Simulation summary

Q: What does HSE give for MnTcF₆ (P4₂nm, No. 102)?
A: The calculated band gap is 3.85 eV.

Task: estimate the r²SCAN result for LiBeAs (P4/nmm, No. 129).
Answer: formation energy -0.58 eV/atom

Task: estimate the r²SCAN result for Pb₅CuF₁₂ (Amm2, No. 38).
Answer: volume 15.8 Å³/atom

Q: What does GGA-PBE give for Mg₃O(BO₃)Br (R3m, No. 160)?
A: The density is 2.30 g/cm³, the energy above competing phases is 191 meV/atom and the cohesive energy is 5.01 eV/atom.

Task: estimate the r2SCANh result for CaBeS₂ (I4̄2d, No. 122).
Answer: formation energy -1.67 eV/atom

Task: estimate the HSE result for Mg4Sb2S (R3m).
Answer: calculated least direct gap 1.05 eV

Q: What does spin-polarised G0W0@r2SCAN (with PBE+U's spin-orbit coupling added) give for rhombohedral double perovskite lanthanum nickel manganese oxide (start: r²SCAN)?
A: The band gap by G0W0 from r2SCAN with spin-orbit coupling is 2.72 eV, the splitting of the conduction edge between the spins by G0W0 from r2SCAN with spin-orbit coupling is 0.46 eV and the margin from the conduction edge up to the lowest empty d level by G0W0 from r2SCAN with spin-orbit coupling is 0.00 eV.

Q: What does r²SCAN give for Ba4O3F2 (C2/m)?
A: The formation energy is -3.17 eV/atom.

Q: What does r²SCAN give for ScPd2Au (Pmmn)?
A: The bulk modulus is 152 GPa.

Q: What does r²SCAN give for CoMn₂F₆ (P3̄1m, No. 162)?
A: The largest atomic moment is 4.23 μB, the magnetisation is 0.00 T and the lead of parallel spins over the best other order is -19 meV per magnetic atom.

Q: What does r2SCAN+U give for manganous oxide (MnO) (I4̄3d, No. 220)?
A: The volume is 12.6 Å³/atom.
Experimentally, MnO (Fm-3m) has a volume of 10.99 Å³/atom (diffraction).

Task: estimate the DD-RSH-CAM with spin-orbit coupling result for Li₅Lu₅Mg₂O₁₂ (F222, No. 22).
Answer: calculated band gap 7.69 eV

Q: What does r²SCAN give for MgNiIn₂ (Cmcm, No. 63)?
A: The density is 6.78 g/cm³, the energy above competing phases is 16 meV/atom, the cohesive energy is 2.97 eV/atom and the states at Fermi level is 0.34 per eV per atom.

Q: What does r²SCAN give for SrPdAs (P6₃/mmc, No. 194)?
A: The bulk modulus is 71 GPa.

Task: estimate the r²SCAN result for LaMnRuO₆ (P312, No. 149).
Answer: formation energy -2.23 eV/atom

Task: estimate the r2SCAN+D4 result for LiH2PO4 (P2/c).
Answer: density 2.29 g/cm³
Measurements on LiH2PO4 (Pna21) find a density of 2.03 g/cm³.

Q: What does r²SCAN give for WNiBe (Cmcm)?
A: The formation energy is -0.20 eV/atom.

Task: estimate the r2SCAN+rVV10 result for vanadium phosphorus triselenide (VPSe₃) (P312, No. 149).
Answer: formation energy -0.53 eV/atom

Q: What does HSE give for 2H-MoS2 (P63/mmc)?
A: The calculated band gap is 1.47 eV.

Q: What does r2SCAN+rVV10 give for NaFeO2 (Pna21)?
A: The largest altermagnetic splitting is 0.16 eV, the mean altermagnetic splitting is 0.020 eV and the lead of the best altermagnetic order over the best other is 89.4 meV per magnetic atom.

Q: What does r²SCAN give for TiNiBC (P4/nmm, No. 129)?
A: The magnetic moment is 0.00 μB/atom.

Q: What does r²SCAN give for Ra₂PbMoO₆ (I4/m, No. 87)?
A: The volume is 16.6 Å³/atom.

Task: estimate the r2SCAN+rVV10 result for PbLuO₂F (Pnma, No. 62).
Answer: density 9.21 g/cm³, energy above competing phases 34 meV/atom and cohesive energy 5.85 eV/atom

Task: estimate the r²SCAN result for LaMnSnO (P4/nmm).
Answer: density 6.20 g/cm³, cohesive energy 5.04 eV/atom and states at Fermi level 0.233 per eV per atom

Task: estimate the r2SCAN+rVV10 result for AlCrSe₃ (P3̄m1, No. 164) (remark: the magnetic order is undecided).
Answer: largest atomic moment 2.96 μB, magnetisation 0.31 T and lead of parallel spins over the best other order 0.0 meV per magnetic atom

Task: estimate the r²SCAN result for Li₄OsTaO₇ (P1, No. 1).
Answer: density 6.59 g/cm³ and cohesive energy 5.45 eV/atom

Task: estimate the r²SCAN result for YNi2Si2 (I4/mmm).
Answer: formation energy -0.87 eV/atom

Q: What does r²SCAN give for quadruple perovskite YCu3Fe4O12 (Im-3)?
A: The largest atomic moment is 3.35 μB, the magnetisation is 0.84 T, the size of the spin polarisation at Fermi level is 83 % and the lead of parallel spins over the best other order is 17 meV per magnetic atom.

Q: What does a test of r2SCAN's magnetic order (no splitting calculated) give for BeCr₂Se₄ (Fd3̄m, No. 227)?
A: The mean altermagnetic splitting in HSE06 is 0.000 eV.

Q: What does r2SCAN+rVV10 give for Ca₃Cr₂O₄Br₂ (I4/mmm, No. 139)?
A: The volume is 15.8 Å³/atom.

Q: What does r²SCAN give for CeCuNTe (P4/nmm, No. 129)?
A: The volume is 19.3 Å³/atom.

Task: estimate the r2SCAN+U result for Na2MnF4 (Pbam).
Answer: formation energy -2.97 eV/atom